[r²SCAN+D3(BJ)] WSe2 in P63mc: V/N = 20.7 Å3/atom; vs lab value: WSe2 (P63/mmc): volume 20.26 Å³/atom (diffraction)
[PBEsol] CdBeO2 in I-42d, at 12 GPa: min. optical phonon freq. at Γ (imag. as negative) = 119.7 cm⁻¹, mean high-frequency relative permittivity = 4.694, orientationally averaged refractive index in the long-wavelength limit = 2.167, birefringence (ne − no) = -0.002
[WC] WRuAl in P3112, on the lattice of WCuAl: density of states within about 0.2 eV of the Fermi energy = 0.695 states/eV per atom
[BEEF-vdW] zinc-blende GaN in F-43m, +1% biaxial strain in the (110) plane: calculated direct gap Eg,dir = 1.412 eV; vs lab value: unstrained GaN (cubic, F-43m): band gap 3.3 eV
[PBEsol] BaSrSb2O4Cl2 in Amm2: formation energy = -2.16 eV per atom
[mTASK] In2Sr3O5Se in P4/mmm (remark: doubtful): directionally averaged hole effective mass (harmonic mean) = 1.151 m_e
[HSE06] Pb2TlKBr6 in R3, on the lattice of KTlSn2Br6 (remark: without LO-TO splitting): highest Γ-point phonon frequency = 142 cm⁻¹
[r2SCAN] TiB in I41/amd: formation energy = -0.87 eV per atom; vs lab value: TiB (Pnma): formation enthalpy -0.829 eV/atom (298 K)
[PBEsol] Ag2BaCl8 in I422: formation energy = -0.92 eV per atom
[HSE06] InGa4Sb5 in I-4m2: min. optical phonon freq. at Γ (imag. as negative) = 41.36 cm⁻¹
[PBEsol] SnCdPAs in Cc: θD from elastic constants = 250.1 K
[HSE06] V2MgS4 in C2/m (remark: doubtful: a missing or small moment may come from starting with too little spin, or none): V/N = 16.3 Å3/atom
[HSE06] Ag7Ir in Fm-3m (remark: without LO-TO splitting): highest Γ-point phonon frequency = 179 cm⁻¹
[r²SCAN-L] Zn2Co2Si in P-3m1, on the lattice of Co2Al2Si: density of states within about 0.2 eV of the Fermi energy = 0.571 states/eV per atom
[PBEsol] ZnSrSO5 in C2/c: conduction-band effective mass = 0.36 m_e
[rev-vdW-DF2] AuAgBa2O4 in C2/m (remark: without LO-TO splitting): highest Γ-point phonon frequency = 532 cm⁻¹
[r2SCAN] A15 SnV3: V/N = 15.0 Å3/atom; vs lab value: volume 15.44 Å³/atom (diffraction)
[r2SCAN] NiPdSi in P42/mmc: min. optical phonon freq. at Γ (imag. as negative) = 132.9 cm⁻¹, phonon-limited basal-plane resistivity at 300 K = 7.891 micro-ohm cm, phonon-limited resistivity along the c axis at 300 K = 5.167 micro-ohm cm, electron-phonon coupling strength λ = 0.233, electron mean free path λ (300 K) = 19.01 nm
[HSE06] MoCu3 in P63/mmc: V/N = 12.8 Å3/atom
[PET-OMat-S (machine-learned potential)] Zn4HgTe5 in R3m, at 0.5 GPa (remark: without LO-TO splitting): highest Γ-point phonon frequency = 187 cm⁻¹
[vdW-DF3-opt2] VSn in P213: density of states within about 0.2 eV of the Fermi energy = 0.732 states/eV per atom, structural energy difference relative to the P6/mmm form = 144.7 meV/atom
[PBEsol] B2 CoFe in Pm-3m, -3% biaxial strain in the (111) plane (remark: without LO-TO splitting): highest Γ-point phonon frequency = 283 cm⁻¹
[PET-OMAD-S (machine-learned potential)] Mg2SeTe in P3m1: min. optical phonon freq. at Γ (imag. as negative) = 41.92 cm⁻¹, κl,avg (300 K) = 6.900 W/m·K, lattice thermal conductivity perpendicular to the c axis at 300 K = 7.286 W/m·K, phonon thermal conductivity along the c-axis at 300 K = 6.127 W/m·K, average lattice thermal conductivity of the isotopically pure crystal at 300 K = 7.161 W/m·K
[PBEsol] GaAl4N5 in I4/m: formation energy = -1.15 eV per atom